1. CSi3 (#115): revPBE DOS within ~0.2 eV of E_F 0.139 states/eV per atom
2. LiMn2O3 (#15), (100)-plane biaxial strain: +3%: GGA-PBEsol (remark: not the ground state) DOS within ~0.4 eV of E_F 0.388 states/eV per atom, DOS spin polarization near E_F 11.15 %, largest single-site spin moment (m_max) 3.565 μ_B, average in-plane normal stress (+ tensile, − compressive) 6.671 GPa
3. Cu2InGaSe4 (I-4), +3% biaxial strain in the (100) plane, other dimensions held: GGA-PBEsol strain-induced change in total energy 16.69 meV atom⁻¹, average in-plane normal stress (+ tensile, − compressive) 3.777 GPa
4. Co2PtSi6 (#71): PW91 volume 14.2 Å³/atom
5. CrSiTe3, 2D form: GGA-PBE largest single-site spin moment (m_max) 2.996 μ_B
6. PbO, 2D form, uniaxial strain of +1% parallel to the shortest primitive vector: GGA-PBEsol strain-induced change in total energy 0.428 meV atom⁻¹, uniaxial membrane stress (negative in compression) 0.450 N/m
7. NbMo2WS8 (#44): r2SCAN+rVV10 calculated band gap 0.00 eV
8. beta′-AgZn (Pm-3m): r²SCAN DOS within ~0.2 eV of E_F 0.230 states/eV per atom, average v_F 15.68 10⁵ m/s, modulus of rigidity (Hill average) 24.69 GPa, VRH Young's modulus 68.89 GPa, elastic tensor component C11 115.2 GPa, elastic tensor component C12 106.2 GPa [lab value: C11 = 101.9 GPa (ultrasonic pulse-echo data of Matsuo 1980)]
9. PbSiC2 (#156), at the lattice parameters of SnSiC2: GGA-PBE electron effective mass 0.44 m0
10. Sr2TiPbO6 (#123), at 1.5 GPa: revPBE calculated smallest direct gap 0.980 eV
11. RbLiMgF4 (#123): r²SCAN (remark: doubtful) harmonic mean of the directional hole effective masses 4.340 m0
12. La2YTi3O9 (P-3m1), at 8 GPa: vdW-DF calculated band gap 0.00 eV
13. NiS (#194), at the lattice parameters of CuS: GGA-PBEsol average nearest-neighbor distance ⟨d_NN⟩ 2.188 Å, average distance from the Ni site to its first coordination shell 2.238 Å
14. Fe5Pd3Pt2 (#166): GGA-PBE mass density 11.52 g cm⁻³, average nearest-neighbor distance ⟨d_NN⟩ 2.570 Å, a-axis length 4.318 Å, cell parameter along the c axis 26.48 Å, average distance from the Pd site to its first coordination shell 2.780 Å
15. AsPSeTe2 (#160): DFT-LDA volume 24.4 Å³/atom
16. HfV2Si3 (#65): PW91 DOS within ~0.2 eV of E_F 0.606 states/eV per atom